DFT results

silver gallium aluminum sulfide AgGaAl4S8 (space group P-42m)
functional: DFT-HSE06
ΔHf: -1.03 eV per atom

CrB-type TaB
functional: RPA on RPBE's orbitals, for r2SCAN+rVV10's lowest face
γ_RPA: 3.62 J m⁻²

Dy2Ho2Ir3 (space group R-3m), interstitial H
functional: DFT-r2SCAN
remark: 4f moments left out
binding energy of a single interstitial H atom: 0.55 eV
volume change on inserting one H atom: 3.4 Å³
H-induced change in net cell magnetic moment (one atom added): 0.00 Bohr magnetons

1T-TiTe2(0001) surface (space group P-3m1)
functional: r2SCAN+D4
WF: 4.99 eV
expt.: TiTe2 (1T-CdI2 type, P-3m1): work function = 5.5 eV ((001) face, very-low-energy electron diffraction)

barium tungsten oxide Ba2W3O10 (space group C2/m)
functional: r2SCAN+rVV10
bulk elastic modulus: 137 GPa

palladium tin selenide PdSnSe (space group P213)
functional: DFT-HSE06
calculated band gap: 0.00 eV

SrSc2Pt3 intermetallic (space group Pnma), (201) facet
functional: DFT-r2SCAN
specific surface energy: 1.01 J m⁻²

Hf2Sb3Te (space group Cm), (20-1) surface
functional: RPBE
oxygen adsorption energy calculated with the RPBE functional: -0.94 eV
RPBE Ead(CO): -0.88 eV
DFT-RPBE adsorption energy of atomic oxygen minus that of CO: -0.06 eV

ZnSb2F8 (space group C2/m)
functional: DFT-r2SCAN
cell volume per atom: 14.6 A^3/atom

Ni8Ir intermetallic (space group I4/mmm)
functional: DFT-r2SCAN
ΔHf: 0.01 eV per atom

niobium germanide NbGe (space group P213)
functional: DFT-r2SCAN
calculated band gap: 0.00 eV

Ag4Zn7In4SnTe16 (space group I-4)
functional: HSEsol
cell volume per atom: 31.2 A^3/atom

NaLi2Bi (space group Fm-3m)
functional: HSE06, intrinsic part, bands filled at 300 K
spin Hall conductivity σSH from the HSE06 hybrid functional: 0 ħ/e S/cm
collinear spin Hall conductivity from HSE06 with spins parallel to the spin current: 0 ħ/e S/cm

dysprosium palladium germanide DyPd5Ge (space group P4/mmm)
functional: DFT-r2SCAN
D_calc: 10.88 g/cm^3
energy relative to competing phases: -25 meV per atom
DOS at the Fermi level: 0.14 per eV per atom

Fe3Co5 intermetallic (space group Cmmm), compare: elements
functional: RPBE
RPBE band gap: 0.00 eV

Ta9ZrSi6N2 (space group Amm2), ISPIN = 1
functional: DFT-r2SCAN
D_calc: 12.18 g/cm^3
atomization energy per atom: 7.19 eV per atom
DOS at the Fermi level: 0.376 per eV per atom

Cu3Ag2 intermetallic (space group P4/nmm)
functional: DFT-r2SCAN
D_calc: 9.78 g/cm^3
energy relative to competing phases: 47 meV per atom
atomization energy per atom: 3.44 eV per atom
DOS at the Fermi level: 0.29 per eV per atom

Cu8Cd3PdSn4Te8Se8 (space group Imm2)
functional: DFT-HSE06
calculated band gap: 0.00 eV

niobium iron boride Nb2FeB2 (space group P4/mbm)
functional: DFT-r2SCAN
cell volume per atom: 11.4 A^3/atom

copper zinc zirconium telluride CuZnZrTe3 (space group C2/m)
functional: DFT-r2SCAN
ΔHf: -0.58 eV per atom

calcium scandium tin selenide Ca7Sc16SnSe32 (space group C2/m), (001) facet
functional: DFT-r2SCAN
remark: may be polar
specific surface energy: 0.58 J m⁻²

ZrTe2S (space group P21/m), (100) surface
functional: rev-vdW-DF2
specific surface energy: 0.22 J m⁻²

magnesium oxide MgO2 (space group Pa-3)
functional: DFT-HSE06
calculated band gap: 6.38 eV
expt.: MgO2 (Pa-3): optical gap = 4.41 eV (nanostructure, UV-Vis absorption)

scandium hafnium antimonide Sc3Hf2Sb3 (space group Cmcm)
functional: DFT-r2SCAN
magnetization M: 0.00 μB per atom

BaPtBi intermetallic (space group P-6m2), (11-22) facet
functional: r2SCAN+rVV10
specific surface energy: 0.72 J m⁻²

Zn8Te7S (space group F-43m)
functional: r2SCAN+rVV10
cell volume per atom: 26.9 A^3/atom

1T-ZrS2 (space group P-3m1)
functional: DD-r2SCANH with spin-orbit coupling
smallest vertical gap relative to the band gap Eg, both from DD-r2SCANH: 0.66 eV

orthorhombic Mn2B (space group Fddd)
functional: DFT-r2SCAN
bulk elastic modulus: 221 GPa

Ca3La3GaSi2 (space group P-62m)
functional: r2SCAN+rVV10
D_calc: 4.15 g/cm^3
atomization energy per atom: 4.02 eV per atom
DOS at the Fermi level: 0.522 per eV per atom

lanthanum silver tin selenide La3AgSnSe7 (space group P63)
functional: r2SCAN+rVV10
D_calc: 6.24 g/cm^3
energy relative to competing phases: -18 meV per atom
atomization energy per atom: 4.83 eV per atom
expt.: density = 6.29 g/cm³ (hexagonal, single crystal, X-ray density)

Ta5Si3B (space group P63/mcm), (11-22) surface
functional: DFT-r2SCAN
WF: 4.41 eV

hafnium fluoride HfF4 (space group C2/c)
functional: DFT-r2SCAN
ΔHf: -4.07 eV per atom
expt.: formation enthalpy = -461.4 kcal/mol (monoclinic, 298 K)